Calculated properties

compound & symmetry & system & functional & volume per atom [Å³/atom] & experimental value \\
\hline
orthorhombic silicon disulfide & - & - & DFT-r2SCAN & 27 & volume = 24.96 Å³/atom (diffraction) \\
lithium fluoride & - & - & DFT-r2SCAN & 8 & volume = 8.17 Å³/atom (diffraction) \\
CdGa$_2$SnAs$_4$ & I$\bar{4}$2m & - & DFT-r2SCAN & 25 & - \\
V5Te4 & C2/m & no spin & DFT-r2SCAN & 21 & - \\
spinel MgV2O4 & Fd-3m & - & DFT-r2SCAN & 11 & volume = 10.66 Å³/atom (diffraction) \\
BaCaBiSbO$_6$ & P222 & - & DFT-r2SCAN & 15 & - \\
Sr$_2$SnS$_4$ & Ama2 & - & r2SCAN+rVV10 & 27 & volume = 26.61 Å³/atom (diffraction) \\
BaZnPF & P4/nmm & - & DFT-r2SCAN & 20 & volume = 20.42 Å³/atom (293 K, diffraction) \\
DyNiGa & Pnma & - & DFT-r2SCAN & 18 & - \\
K$_4$Pb$_3$O$_8$ & R$\bar{3}$m & - & DFT-r2SCAN & 18 & - \\
delafossite KErSe$_2$ & - & - & r2SCAN+rVV10 & 28 & - \\
spinel zinc chromite & - & - & DFT-r2SCAN & 10 & volume = 10.32 Å³/atom (298 K, diffraction) \\